crystal & space group & case & functional & remark & volume [Å³ per atom] & measured \\
\hline
Ta$_{3}$Ti & Fm-3m, No. 225 & - & AM05 & - & 17.3 & - \\
Ga3In4As4Sb3 & R3m & +2% biaxial strain in the (0001) plane & PBEsol & - & 29.2 & - \\
FePd$_{2}$ & Pnma, No. 62 & - & PBEsol & - & 13.8 & - \\
Al$_{2}$Cu$_{3}$NbRu$_{2}$ & P3m1, No. 156 & - & r2SCAN & - & 14.2 & - \\
C$_{2}$N$_{2}$Se & Pbca, No. 61 & - & CHGNet 0.3.0+D3(BJ) (machine-learned potential) & doubtful: it relaxed to a cell whose proportions differ from the given one's by over 8% & 17.7 & volume = 20.38 Å³/atom (diffraction) \\
FePt2Ni & P4/mmm & +1.5% biaxial strain in the (001) plane & PBEsol & - & 13.3 & - \\
CdTe$_{3}$Zn$_{2}$ & P3m1, No. 156 & - & Stillinger-Weber (force field) & - & 30.1 & - \\
CrTa$_{2}$ & I4/mmm, No. 139 & +1% uniaxial strain along [110] & HSEsol+SOC & - & 15.5 & - \\
Co$_{3}$GePdSi$_{3}$ & R3, No. 146 & - & optB88-vdW & - & 12.3 & - \\
SrCr4Se8 & R-3m & no spin & PBEsol & - & 22.1 & - \\
Al$_{3}$InP$_{3}$Sb & Pmm2, No. 25 & +2% uniaxial strain along [001] & PBEsol & - & 23.8 & - \\
Sb & Im-3m & - & r2SCAN & - & 26.9 & Sb (R-3m): volume = 29.96 Å³/atom (4 K, diffraction) \\
C$_{4}$Si & R3m, No. 160 & - & PET-MAD-S 1.6+D3(BJ) (machine-learned potential) & - & 7.4 & - \\
F$_{5}$Nb & P4/n, No. 85 & - & rev-vdW-DF2 & - & 13.9 & F5Nb (C2/m): volume = 14.72 Å³/atom (diffraction) \\
TiCo & Pnma & - & PBEsol & - & 12.8 & - \\
Pt2PdSe6 & P-31m & P-31m order with 67% unlike pairs & rVV10 & - & 21.6 & - \\
CrSi2 & Fddd & - & r2SCAN & - & 11.6 & CrSi2 (P6422): volume = 12.02 Å³/atom (diffraction) \\
In$_{2}$Pb$_{2}$Po$_{2}$S$_{3}$ & P-3m1, No. 164 & - & rVV10 & - & 29.3 & - \\
CH$_{3}$F$_{2}$NOS & P-1, No. 2 & +1% biaxial strain in the (100) plane & r2SCAN+D3(BJ) & - & 11.2 & - \\
GeSeTi & P4/nmm, No. 129 & - & r2SCAN & - & 17.1 & - \\
Cl$_{6}$CsInZn & P312, No. 149 & - & PBEsol+D3 & - & 30.4 & - \\
Sr2CuO3 & Immm & +3% biaxial strain in the (100) plane & SevenNet-0 (machine-learned potential) & - & 15.5 & unstrained Sr2CuO3 (Immm): volume = 14.54 Å³/atom (diffraction) \\
Br$_{4}$Si & I-43m, No. 217 & at 0.5 GPa & r2SCAN+D3(BJ) & - & 36.1 & Br4Si (P21/c) at ambient pressure: volume = 33.91 Å³/atom (147 K, diffraction) \\
F$_{5}$O$_{2}$Pd & P1, No. 1 & -1.2% uniaxial strain along [001] & r2SCAN+D3(BJ) & - & 12.2 & - \\